First-principles data

Calculations on monoclinic Ti2WHfO8 [Cm] with DFT (LDA) yield a mean atomic volume of 12.4 Å³/atom.
Calculations on monoclinic lithium sulfate (-1% uniaxial strain along [010]) with RPBE yield a mean atomic volume of 13.1 Å³/atom. Measurements on unstrained Li2SO4 (P21/c) find a volume of 11.70 Å³/atom (diffraction).
With DFT-r2SCAN, we obtain for monoclinic Al2NiCo [P21] a mean atomic volume of 11.9 Å³/atom.
Calculations on rhombohedral Zr3HfO8 [R-3m] (at 7.5 GPa) with DFT-PBE yield a mean atomic volume of 10.8 Å³/atom.
Calculations on GeSiO4 [F-43m] (at 5 GPa) with DFT-PBE yield a mean atomic volume of 18.5 Å³/atom.
Calculations on Ti4NiP [P4/mcc] (-1.5% biaxial strain in the (100) plane) with PET-OMat-S (machine-learned potential) yield a mean atomic volume of 14.5 Å³/atom.
With MACE-MPA-0 (machine-learned potential), we obtain for orthorhombic Co7Fe [Cmm2] a mean atomic volume of 11.0 Å³/atom.
Calculations on cubic Co20Ti3C6 [Fm-3m] with DFT-PBE yield a mean atomic volume of 9.6 Å³/atom.
Calculations on monoclinic cobalt aluminide (CoAl) [Cm] (+2% biaxial strain in the (010) plane) with DFT-PBEsol yield a mean atomic volume of 12.1 Å³/atom.
Calculations on rock salt tin antimonide with DFT-r2SCAN yield a mean atomic volume of 28.9 Å³/atom. Experimentally, it has a volume of 28.79 Å³/atom (diffraction).
Calculations on L12 Pb3La with DFT (LDA) yield a mean atomic volume of 28.2 Å³/atom. In the lab, it shows a volume of 29.52 Å³/atom (diffraction).
With DFT-PBE, we obtain for hexagonal HfSiC2 [P63mc] a mean atomic volume of 13.3 Å³/atom.
Calculations on Co2ZrSi2 [I4/mmm] (+2% biaxial strain in the (001) plane) with DFT-PBEsol yield a mean atomic volume of 13.5 Å³/atom.
Calculations on orthorhombic CuAgNa2O4 [Amm2] with DFT-PBE yield a mean atomic volume of 14.7 Å³/atom.
Calculations on cubic magnesium oxide (MgO) [Fm-3m] (+2.4% biaxial strain in the (111) plane) with RPBE yield a mean atomic volume of 10.5 Å³/atom. Measurements on unstrained MgO (Fm-3m) find a volume of 9.35 Å³/atom (300 K, diffraction).
Calculations on B2 RuHf [Pm-3m] with SevenNet-0 (machine-learned potential) yield a mean atomic volume of 17.1 Å³/atom. In the lab, it shows a volume of 16.90 Å³/atom (diffraction).